When cesium hexafluoroosmate(V) (R3̄) (uniaxial strain ∥ [11̄00]: +3%, transverse dimensions constant) is calculated with r²SCAN+D3(BJ)-ATM, the calculated energy band gap is 2.1 eV.
We ran DD-RSH-CAM on KLiPdF₆ (P312) (in the unit cell of RbLiPdF₆) and found that its calculated energy band gap is 9.5 eV.
We ran r²SCAN on Ba₃Sc₄O₉ (R3̄m) (in the unit cell of Ba₃Lu₄O₉) and found that its calculated energy band gap is 3.6 eV.
When MgTlBiCl6 (P312) (+2.4% biaxial strain in the (11-20) plane, other dimensions held) is calculated with r²SCAN+rVV10+SOC, the calculated energy band gap is 2.9 eV.
We ran HSE on LiCuSc₂S₄ (I4̄2m) (in the unit cell of LiCuSc₂Se₄) and found that its calculated energy band gap is 2.8 eV.
We ran GGA-PBEsol on Rb2SnZn2Te4 (C2/m) and found that its calculated energy band gap is 0.4 eV.
We ran OFR2 on Te4O9 (R-3) and found that its calculated energy band gap is 2.5 eV.
When AuBSe₂ (I4̄2d) is calculated with mBJ, the calculated energy band gap is 1.2 eV.
When Hg5S3SeTe (R3m) is calculated with AM05+U, the calculated energy band gap is 0.0 eV.
When GaAl₂As₃ (C222₁) is calculated with HSE, the calculated energy band gap is 2.1 eV.
When YSeI (Pmmn) (-3% biaxial strain parallel to (001), zero out-of-plane strain) is calculated with sX-LDA, the calculated energy band gap is 2.3 eV.
We ran HSE on Cs2NaCdF6 (Fm-3m) and found that its calculated energy band gap is 0.0 eV.
When GeAlSbSe (P3m1) is calculated with B3PW91, the calculated energy band gap is 1.7 eV.
We ran AM05 on Ti₃Co₂Ir₃ (P6̄2m) (uniaxial [0001] strain of -1.2%) and found that its calculated energy band gap is 0.0 eV.
We ran optPBE-vdW on TaNS (R3̄m) and found that its calculated energy band gap is 0.8 eV.
When CaLaFe₂C₂ (Imma) is calculated with HSE, the calculated energy band gap is 0.0 eV.
We ran DFT-LDA on tetragonal silicon disulfide (I4̄2d) and found that its calculated energy band gap is 3.2 eV.
When rutile tin dioxide (under an applied pressure of 4.5 GPa) is calculated with r²SCAN0, the calculated energy band gap is 4.6 eV. Experiment gives SnO2 (P42/mnm) at ambient pressure a band gap of 3.47 eV (298 K).
We ran SCAN+rVV10 on B20 RuGe (P2₁3) (uniaxial [110] strain of +0.5%) and found that its calculated energy band gap is 0.2 eV. Measurements on unstrained RuGe (B20 cubic, P213) find a band gap of 0.15 eV (ceramic, electrical resistivity).
When W₃Rh (Pm3̄m) (in the unit cell of W₃Ag) is calculated with HISS, the calculated energy band gap is 0.0 eV.
When lanthanum tantalate (I4₁/amd) (in the unit cell of LaVO₄) is calculated with HSE, the calculated energy band gap is 6.5 eV.
We ran HSE on In₃Al₂NAs₄ (R3m) (in the unit cell of In₃Al₂NP₄) and found that its calculated energy band gap is 0.0 eV.
When InAl3N3P (Pm) (-2.25% biaxial strain in the (001) plane, other dimensions held) is calculated with HSE, the calculated energy band gap is 0.8 eV.
We ran HSE on KBrF2 (C2/m) and found that its calculated energy band gap is 4.4 eV.